Within PBE, CoNiSi₂ [Pmn2₁] ((100)-plane biaxial strain: -2%) is found to have a computed energy band gap of 0.00 eV. In the lab, unstrained SiC (2H, P63mc) shows a band gap of 3.2 eV. Within GW (G0W0 from PBE), 2H-carborundum [P6₃mc] (under uniaxial strain of -1.2% in the [11̄00] direction) is found to have a computed energy band gap of 3.01 eV. When unstrained SrSnO3 (Pnma) is measured, the band gap is 3.88 eV (powder, optical absorption edge). tetragonal SrSnO3 [I4/mcm] (+1.5% biaxial strain in the (100) plane) was studied in rSCAN, where its computed energy band gap equals 2.20 eV. Experiment gives LaTaN2O (monoclinic perovskite, C2/m) a band gap of 1.95 eV (powder, UV-vis diffuse reflectance). Within PBEsol, LaTaN2O [Fmmm] is found to have a computed energy band gap of 0.63 eV. When LiInO2 (I41/amd) is measured, the band gap is 4.0 eV (tetragonal, powder, UV-vis diffuse reflectance). Within SCAN, lithium indate [I4₁/amd] is found to have a computed energy band gap of 2.50 eV. In₃Ga₂Al₂As₇ [R3m] ((0001)-plane biaxial strain: -0.5%) was studied in r²SCAN, where its computed energy band gap equals 0.53 eV. Within GW (G0W0 from PBE), cubic perovskite cesium tin tribromide ((111)-plane biaxial strain: +1.2%) is found to have a computed energy band gap of 0.81 eV. As measured, BN (P63/mmc) has a band gap of 6.4 eV (hexagonal, approximate). Within GW (G0W0 from PBE), h-boron nitride [P6₃/mmc] (input structure in space group P63/mmc) is found to have a computed energy band gap of 4.89 eV. MnNiAl₂ [P4/mmm] was studied in PBEsol, where its computed energy band gap equals 0.00 eV. Within HSE06, ordered Ge₀.₂₅Si₀.₇₅O₂ [Immm] (applied [010]–[001] shear of +1.5%) is found to have a computed energy band gap of 5.43 eV. Within PBE, ordered Ga₀.₄Al₀.₆P₀.₄As₀.₆ [Imm2] ((100) biaxial strain, ε∥ = -3%, ε⊥ = 0) is found to have a computed energy band gap of 1.15 eV. MoSeTe [P3̄m1] was studied in PBE0@PBE, where its computed energy band gap equals 1.53 eV.